Compound	Space group	Case	Functional	Remark	V/N [A^3/atom]	expt.
cesium bismuth telluride (CsBiTe2)	R3m, rhombohedral	-	HSE06	-	41.1	-
barium bismuth oxide (Ba2Bi2O5)	Ima2, orthorhombic	-	PBEsol	-	19.3	-
Ta-Al-W compound Ta4AlW5	P4/mmm, tetragonal	-	r2SCAN+rVV10	-	16.4	-
columbite titania	-	-	MS1	-	10.4	TiO2 (P42/mnm): volume = 10.41 Å³/atom (diffraction)
TiMoRu2	P4/mmm	-0.8% biaxial strain in the (100) plane	r²SCAN	-	14.4	-
CuAlF6	P3	-	r²SCAN	-	10.8	-
AuInGeSe4	I-4, tetragonal	-	WC	-	25.7	-
molybdenum manganese iridium germanide (MoMnIrGe)	F-43m, cubic	+1% uniaxial strain along [001]	SevenNet-l3i5 (machine-learned potential)	-	14.1	-
Pt-Ag-Zn compound Pt3AgZn2	P4/mmm, tetragonal	-	LDA	-	14.1	-
infinite-layer SrCuO2	-	-	PBEsol	-	13.0	-
chromium gallium carbide (Cr5Ga2C3)	R-3m, rhombohedral	at 8 GPa	PET-OMat-S (machine-learned potential)	-	10.3	-
Co-Ag compound CoAg	P2_1/m, monoclinic	-	HISS	doubtful: it relaxed to a cell whose proportions differ from the given one's by over 8%	15.6	-